1. RbFeRh2O6 [R-3, no. 148]: r²SCAN+U formation energy per atom -1.28 eV per atom
2. LaPdCu2 [Cmcm, no. 63]: r²SCAN+rVV10 formation energy per atom -0.38 eV per atom
3. CoTa2O7 [P21/m]: r²SCAN+U+rVV10 formation energy per atom -2.40 eV per atom
4. FeGa2Sn [C2221]: r2SCAN formation energy per atom 0.07 eV per atom
5. As2Te3 [P2_1/c, no. 14], no spin: r²SCAN+rVV10 formation energy per atom 0.02 eV per atom [measured: As2Te3 (C2/m): formation enthalpy -38 kJ/mol]
6. Y4CoSi2 [C2/m, no. 12]: r2SCAN formation energy per atom -0.57 eV per atom
7. LiMnO2 [I4_1/a, no. 88]: r²SCAN+U formation energy per atom -2.14 eV per atom [measured: LiMnO2 (Pmmn): formation enthalpy -839.4 kJ/mol (powder, 300 K)]
8. CsSi [I4_1/acd, no. 142]: SCAN formation energy per atom -0.12 eV per atom
9. KAgCuF6 [C2/c, no. 15]: r²SCAN+rVV10 formation energy per atom -1.93 eV per atom
10. Cu4GeO4 [P4/mmm, no. 123]: r2SCAN formation energy per atom -0.62 eV per atom
11. tistarite (Ti2O3): r2SCAN formation energy per atom -3.18 eV per atom [measured: formation enthalpy -1518 kJ/mol (298 K)]
12. Zn11Fe2O14 [R3m, no. 160]: r²SCAN+U formation energy per atom -1.69 eV per atom
13. GeIr2O7 [C2/c, no. 15]: r²SCAN+rVV10 formation energy per atom -1.11 eV per atom
14. Sn2SiN4 [Fd-3m, no. 227]: r²SCAN+rVV10 formation energy per atom -0.23 eV per atom
15. BaSi2 [Pbcm, no. 57]: LAK formation energy per atom -0.33 eV per atom [measured: BaSi2 (Pnma): formation enthalpy -140 kJ/mol (powder, Knudsen effusion vapour pressures)]
16. Bi2InTe3 [P3m1, no. 156]: r²SCAN+rVV10 formation energy per atom -0.28 eV per atom
17. Au2Si3Bi [Pmma, no. 51]: r2SCAN formation energy per atom 0.05 eV per atom
18. Ta3C2 [R-3m, no. 166]: r2SCAN formation energy per atom -0.71 eV per atom
19. AlB3C3 [Pnma]: r2SCAN formation energy per atom -0.02 eV per atom
20. TiNb2O6 [P321]: r2SCAN formation energy per atom -2.92 eV per atom
21. Ba4MnTi3(BO3)8 [R-3c, no. 167]: r²SCAN+rVV10 formation energy per atom -2.99 eV per atom
22. Sc2IrO5 [C2/c, no. 15]: HSE06 formation energy per atom -2.55 eV per atom
23. La3Th2Ga3 [P4/mbm, no. 127], no spin: r2SCAN formation energy per atom -0.45 eV per atom
24. Y6O8(O2) [C2/m, no. 12]: r2SCAN formation energy per atom -3.59 eV per atom
25. Cu2PtSi [Pnma, no. 62]: r2SCAN formation energy per atom -0.25 eV per atom
26. NbMnAuSnSi [Cm]: r2SCAN formation energy per atom -0.28 eV per atom
27. Fe3VSeS3 [Cc, no. 9]: r²SCAN+D4 formation energy per atom -0.66 eV per atom
28. L21 Ru2FeSi: r2SCAN formation energy per atom -0.46 eV per atom
29. Nb3As4 [R-3m]: r²SCAN+rVV10 formation energy per atom -0.57 eV per atom
30. RbBaBi2MnFe3O10 [Pmm2, no. 25]: r2SCAN formation energy per atom -1.77 eV per atom
31. beta-FeMoO4: r²SCAN+U formation energy per atom -1.84 eV per atom [measured: formation enthalpy -1060 kJ/mol (298 K, Kubaschewski's thermochemical tables)]
32. CaNF [P-1, no. 2]: r2SCAN formation energy per atom -2.36 eV per atom